At the HSE06 level, Mg2Si2PSb3 [C2] (remark: without LO-TO splitting) shows a highest zone-center phonon of 445 cm-1.
According to r²SCAN, Zn2SnO4 [Cmmm] (remark: without LO-TO splitting) has a highest zone-center phonon of 660 cm-1. In experiments on Zn2SnO4 (inverse spinel, Fd-3m), the highest zone-centre phonon is 667 cm⁻¹ (ceramic, 300 K, Raman spectroscopy).
According to SevenNet-0 (machine-learned potential), CoNi3Cu2Sn2 [Fmmm] (pressurized to 6 GPa) (remark: without LO-TO splitting) has a highest zone-center phonon of 268 cm-1.
At the PET-OMat-S (machine-learned potential) level, NaLi2BiCl6 [R3] (in the NaLi2BiBr6 lattice) (remark: without LO-TO splitting) shows a highest zone-center phonon of 309 cm-1.
At the rigid-ion Morse (force field) level, Ba2ZnO3 [Pnma] (in the Sr2ZnO3 lattice) (remark: without LO-TO splitting) shows a highest zone-center phonon of 656 cm-1.
According to PBEsol, HfPtSi [F-43m] (pressurized to 5 GPa) (remark: without LO-TO splitting) has a highest zone-center phonon of 278 cm-1.
At the PBEsol level, CaLa2Ga [P4mm] (remark: without LO-TO splitting) shows a highest zone-center phonon of 160 cm-1.
According to PBEsol, In2CO [R-3m] (remark: without LO-TO splitting) has a highest zone-center phonon of 526 cm-1.
At the PBEsol level, Ge5Si3 [Pm] (remark: without LO-TO splitting) shows a highest zone-center phonon of 401 cm-1.
At the MACE-MPA-0 (machine-learned potential) level, MgSc2In [Pmmm] (remark: without LO-TO splitting) shows a highest zone-center phonon of 233 cm-1.
According to r²SCAN, Fe5NiGa2 [I4/mmm] (ε_biax = -3% in the (100) plane, all other strains zero) (remark: without LO-TO splitting) has a highest zone-center phonon of 352 cm-1.
At the r²SCAN level, Ag2HSeI [P21/m] (in the K2HSeI lattice) (remark: without LO-TO splitting) shows a highest zone-center phonon of 2357 cm-1.
According to HSE06+D3, cinnabar-type mercury monoxide (uniaxial strain ε = +2.4% along [0001]) (remark: without LO-TO splitting) has a highest zone-center phonon of 637 cm-1.
At the PET-OMAD-S (machine-learned potential) level, BaWAs3 [C2/m] (remark: without LO-TO splitting) shows a highest zone-center phonon of 280 cm-1.
At the PBEsol+D3 level, CdIn2SnN4 [I-42m] (remark: without LO-TO splitting) shows a highest zone-center phonon of 609 cm-1.
According to PET-MAD-S 1.6 (machine-learned potential), Ga5P4Sb [Imm2] (-0.5% equibiaxial strain in (100)) (remark: without LO-TO splitting) has a highest zone-center phonon of 379 cm-1.